DFT results

- ordered Ga0.4Al0.6As0.2Sb0.8 [#44]: GGA-PBE V/N 28.8 Å3/atom
- germanium-I: optB86b-vdW V/N 23.9 Å3/atom [observed: volume 22.64 Å³/atom (298 K, diffraction)]
- In3Ga3AlBN8 [Cm]: PET-MAD-S 1.6 (machine-learned potential) V/N 12.1 Å3/atom
- wurtzite aluminum nitride [#186]: GGA-PBE V/N 10.7 Å3/atom [observed: volume 10.43 Å³/atom (diffraction)]